Computed values

- LiTiRhPb (F-43m), +1% uniaxial deformation along [001]: DD-RSH-CAM theoretical min. direct gap 1.810 eV
- KLi<sub>2</sub>Sb (R3m): B3LYP mean atomic volume 31 Å³/atom
- SrSnP<sub>2</sub>O<sub>8</sub> (P-3): vdW-DF3-opt1 hole effective mass (harmonic mean over directions) 1.953 m_e
- Po<sub>3</sub>Se<sub>2</sub>S<sub>4</sub> (P1): SCAN+rVV10 E<sub>f</sub> 0.0 eV/atom
- Ta<sub>2</sub>ZrN<sub>3</sub> (P-62c): DFT-HSE06 density of states within about 0.4 eV of the Fermi energy 0.181 states/eV per atom
- Ga4AlSb3As2 (Imm2): TASK theoretical min. direct gap 0.902 eV
- YZrSnC (P6<sub>3</sub>mc): MACE-MPA-0 (machine-learned potential) E<sub>f</sub> -0.7 eV/atom
- In2Ga2As2PSb (Cmm2): DFT-PBEsol highest zone-center phonon frequency of the computed cell 305.6 cm⁻¹, excess enthalpy over a mechanical mixture of Cmm2 In<sub>2</sub>Ga<sub>2</sub>P<sub>3</sub>Sb and Cmm2 In<sub>2</sub>Ga<sub>2</sub>As<sub>3</sub>Sb 2.510 meV/atom
- In<sub>4</sub>Al<sub>2</sub>PAs<sub>5</sub> (P3m1): DFT-PBEsol (remark: doubtful: the gap is so narrow that the bands may be inverted) average electron effective mass 0.03 m_e
- Pt<sub>2</sub>PdGe (Fmmm): DFT-HSE06 (remark: doubtful: the average over energy may be far from the value at the Fermi level itself, and can even change the other way) density of states within about 0.2 eV of the Fermi energy 0.138 states/eV per atom
- LaRh2Pd4 (I4/mmm): r2SCAN+SOC E<sub>f</sub> -0.4 eV/atom
- TeSe<sub>3</sub>O<sub>8</sub> (C2): MS-B86bl hole effective mass (harmonic mean over directions) 4.851 m_e
- ordered In<sub>0.6</sub>Al<sub>0.4</sub>As<sub>0.6</sub>Sb<sub>0.4</sub> (R3m), +3% biaxial strain parallel to (10-10): DFT-PBEsol (remark: without LO-TO splitting) top zone-centre optical mode 332 cm⁻¹
- Te<sub>2</sub>P<sub>2</sub>S (R-3m): r2SCAN+D4 mean atomic volume 23 Å³/atom
- Cd<sub>3</sub>HgZn<sub>2</sub>Te<sub>6</sub> (Cm), +2% biaxial strain parallel to (100): DFT-HSE06 maximum first-shell bond length around cadmium 2.860 Å, out-of-plane strain ε<sub>⊥</sub> for the (100) orientation -2.456 %
- L12 TiPd3 (Pm-3m): MEAM (force field) softest optical mode frequency at q = 0 (negative if unstable) 133.0 cm⁻¹
- Sr<sub>6</sub>GeO<sub>8</sub> (Fm-3m): DFT-PBEsol highest zone-center phonon frequency of the computed cell 479.8 cm⁻¹, polycrystalline Poisson's ratio ν (Hill average) 0.251, longitudinal wave velocity of the polycrystalline aggregate 5.950 km s⁻¹, v<sub>t</sub> (polycrystal) 3.430 km s⁻¹, Debye temperature (elastic) 445.5 K
- In<sub>2</sub>Al<sub>2</sub>N<sub>3</sub>As (Pm): DFT-HSE06 density of states within about 0.4 eV of the Fermi energy 0.086 states/eV per atom
- CaZn<sub>2</sub>Se<sub>3</sub> (P3m1): DFT-r2SCAN mean atomic volume 26 Å³/atom
- Ga<sub>3</sub>P<sub>2</sub>As (I-4m2): GFN1-xTB (tight binding) (remark: without LO-TO splitting) top zone-centre optical mode 327 cm⁻¹
- SiBr<sub>3</sub> (R-3): rVV10 (remark: without LO-TO splitting) top zone-centre optical mode 525 cm⁻¹
- ordered La<sub>3</sub>Zn<sub>2</sub>Al<sub>0.5</sub>Ga<sub>0.5</sub> (I4/mmm): SCAN+rVV10 E<sub>f</sub> -0.4 eV/atom
- ordered ScP<sub>0.25</sub>Sb<sub>0.75</sub> (Cmmm): DFT (LDA) density of states within about 0.2 eV of the Fermi energy 0.199 states/eV per atom
- Y2Ge2O7 (C2/m), +2% biaxial strain in the (001) plane: DFT-HSE06 (remark: doubtful: two programs disagree under PBEsol) softest optical mode frequency at q = 0 (negative if unstable) 58.72 cm⁻¹
- ordered AlSb<sub>0.5</sub>As<sub>0.5</sub> (P4/mmm), +1.2% uniaxial deformation along [110]: DFT (LDA) density of states within about 0.2 eV of the Fermi energy 0.524 states/eV per atom, mean magnitude of the group velocity on the Fermi surface 6.245 10⁵ m/s
- SrZrAu<sub>2</sub> (P4/mmm): DFT-r2SCAN density of states within about 0.2 eV of the Fermi energy 0.808 states/eV per atom, mean magnitude of the group velocity on the Fermi surface 3.702 10⁵ m/s
- rutile WO<sub>2</sub>, -1% biaxial strain parallel to (100): WC mean atomic volume 11 Å³/atom [measured: unstrained WO2 (P21/c): volume 11.09 Å³/atom (diffraction)]
- orthorhombic LaInO<sub>3</sub>, -2.25% uniaxial deformation along [100]: DFT-r2SCAN energy relative to the unstrained structure 3.546 meV/atom, uniaxial stress (tension positive) -3.546 GPa
- Ba4In5GaSi2 (Imm2): DFT-PBEsol (remark: doubtful: the cell and its end members may not have kept one structure) excess enthalpy over a mechanical mixture of P-6m2 Ba<sub>2</sub>Ga<sub>3</sub>Si and P-6m2 Ba<sub>2</sub>In<sub>3</sub>Si -3.565 meV/atom
- Ag2CdSnSeS3 (Pm): DFT-HSE06 (remark: doubtful: this method may have relaxed the cell to another structure than the given one) excess enthalpy over a mechanical mixture of Pm Ag<sub>2</sub>CdSnS<sub>4</sub> and Pm Ag<sub>2</sub>CdSnSe<sub>4</sub> 9.473 meV/atom
- CaAuGaAl<sub>2</sub> (I4mm): DFT-PBEsol E<sub>f</sub> -0.6 eV/atom
- LiNbO3-type ZnTiO3 (R3c), +1.5% biaxial strain in the (0001) plane: DFT-PBEsol softest optical mode frequency at q = 0 (negative if unstable) 116.2 cm⁻¹, average high-frequency dielectric constant 6.202, zero-frequency electronic refractive index (directional average) 2.490, optical anisotropy Δn (n<sub>e</sub> − n<sub>o</sub>) -0.189